Calculated properties

Compound	Space group	Method	Remark	Result	experimental value
Zr(SeO3)2	P2_1/c, monoclinic	DFT (r2SCAN)	-	shear modulus 22.0 GPa; Young's modulus 55.7 GPa; Poisson ratio 0.27; density 4.00 g/cm³; hydrostatic bulk modulus 30.7 GPa; universal anisotropy index 5.3	Zr(SeO3)2 (phase not stated): density 4.3 g/cm³
Mg2Ni2Zn	Immm, orthorhombic	DFT (r2SCAN)	-	width of hyperbolic range 0.00 eV; mean interband ε2 from 800 to 2500 nm 28	-
Y5Co2Pt	I4/mcm	DFT (r2SCAN)	-	mean Bader charge (Y) 1.37 e; mean Bader charge (Co) -1.91 e; mean Bader charge (Pt) -3.02 e	-
Al2TiCl8	P21/c	r2SCAN+U+rVV10	-	energy above hull 21 meV/atom; density 2.25 g/cm³	-
C15H18O5	P2_1, monoclinic	hybrid DFT (HSE06)	-	computed least direct gap 3.70 eV; computed band gap with spin-orbit coupling 3.67 eV	-
Y4MgZnAl2	R-3m	DFT (r2SCAN)	-	reflectance (450 nm) 56 %; reflectance (550 nm) 56 %; reflectance (633 nm) 57 %; reflectance (650 nm) 57 %	-
Zr3Cr2Mn7	R-3m	DFT (r2SCAN)	-	mean Bader basin volume (Zr) 16.2 Å³; mean Bader basin volume (Cr) 15.3 Å³; mean Bader basin volume (Mn) 16.2 Å³	-
La2Cu2I	P-6m2, hexagonal	r2SCAN+rVV10	-	formation energy -0.68 eV/atom	-
Ca2AgZn4Si3	P-4m2, tetragonal	DFT (r2SCAN)	-	mean Bader charge (Ca) 1.40 e; mean Bader charge (Ag) -0.47 e; mean Bader charge (Zn) -0.03 e; mean Bader charge (Si) -0.74 e	-
NaBi3O2(PO4)2	P1	DFT (r2SCAN)	-	r2SCAN gap without the coupling 3.87 eV	-
Na2Te4O9	P-1, triclinic	r2SCAN+SOC	-	valence spin splitting 0.00 meV; valence spin splitting coefficient α 0.00 eV Å; conduction spin splitting 0.00 meV; conduction spin splitting coefficient α 0.00 eV Å	-
MnSbSe	P2_1/c, monoclinic	DFT (r2SCAN)	-	states at the Fermi level 0.24 per eV per atom	-
Y2NiRh	Amm2, orthorhombic	DFT (r2SCAN)	-	absorption of a small sphere in water (400 to 700 nm) 15 μm²/μm³; absorption of a small sphere in water (700 to 1350 nm) 4.3 μm²/μm³	-
ScZrCo2	P4/mmm, tetragonal	DFT (r2SCAN)	-	mean Bader charge (Sc) 1.47 e; mean Bader charge (Zr) 1.33 e; mean Bader charge (Co) -1.40 e	-
Sr2Ca3As3	P6_3/mcm, hexagonal	r2SCAN+rVV10	-	net magnetic moment 0.12 μB/atom	-
Nb4AuC2Sb	P-6m2	DFT (r2SCAN)	-	states at Fermi level with spin-orbit coupling 0.36 per eV per atom	-
La4AuSeS2	P2/m	r2SCAN+rVV10	-	width of hyperbolic range 0.00 eV; mean interband ε2 from 800 to 2500 nm 26	-
FeU3(PO4)6	R3, rhombohedral	r2SCAN+U	-	site moments (Fe) 4.13 μB	-
CrRh3Zn2	Cmmm, orthorhombic	DFT (r2SCAN)	-	states at the Fermi level 0.32 per eV per atom	-
TmLuS2Br2	Pmm2	r2SCAN+rVV10	-	hole mass (along b) 0.37 m_e; hole mass (along a) 0.76 m_e; hole mass (along c) 5.3 m_e	-
Ni2ZnGe	Fm-3m	DFT (r2SCAN)	metallic, and in good metals electrons carry most of the heat	electronic thermal conductivity by Wiedemann Franz at 300 K 49 W/(m K); bulk over shear modulus 4.19; longitudinal sound speed 5.10 km/s; transverse sound speed 2.17 km/s; mean sound speed 2.45 km/s; Debye temperature 321 K; minimum lattice thermal conductivity 1.0 W/(m K)	-
KSn2(PO4)3	R-3c	DFT (r2SCAN)	-	volume 13.9 Å³/atom	KSn2(PO4)3 (R-3): volume 13.13 Å³/atom (296 K, diffraction)
PtC10N2H10Cl4	C2/m, monoclinic	r2SCAN+rVV10 shifted to the HSE06 gap	-	computed onset above band gap 0.04 eV; onset of direct absorption at 10 per μm 4.22 eV; direct absorption at 589 nm 1.1 per μm; efficiency of an ideal solar cell 0.5 μm thick by direct absorption 15.1 %	-
NaLa2PtO6	P2_1/c, monoclinic	hybrid DFT (HSE06)	-	computed least direct gap 1.02 eV	-